First-principles data

LaSb2 (#129) was studied in DFT (r2SCAN), where its energy of formation equals -0.89 eV/atom. As measured, LaSb2 (Cmce) has a formation enthalpy of -276 kJ/mol (300 K, direct-reaction isoperibol calorimetry). Cd4SnTe5 (Imm2) was studied in DFT (r2SCAN), where its energy of formation equals -0.43 eV/atom. MgLi2SiTe4 (#121) was studied in PET-OMat-S+D3(BJ) (machine-learned potential), where its energy of formation equals -0.59 eV/atom. CsGeSbCl6 (#149) was studied in DFT (PBEsol), where its energy of formation equals -1.16 eV/atom. Within DFT (r2SCAN), Rb2AuBi (#63) is found to have an energy of formation of -0.52 eV/atom. Within TM, VAu (#123) (remark: doubtful: it includes the strain energy of another functional's geometry) is found to have an energy of formation of 0.03 eV/atom. Within DFT (PBEsol), ErAgS2 (#109) is found to have an energy of formation of -1.27 eV/atom. Co5Pd3 (#25) was studied in DFT (PBEsol), where its energy of formation equals 0.08 eV/atom. TaNb3Co2Si4 (#5) was studied in PET-OMat-S (machine-learned potential), where its energy of formation equals -0.69 eV/atom. Within DFT (PBEsol), V6WRu (P4/mmm) is found to have an energy of formation of -0.18 eV/atom. Within DFT (r2SCAN), BeHg3S2Se2 (R3m) is found to have an energy of formation of -0.29 eV/atom. Within AM05, Mo2CrN (#194) (remark: doubtful: it includes the strain energy of another functional's geometry) is found to have an energy of formation of 0.10 eV/atom.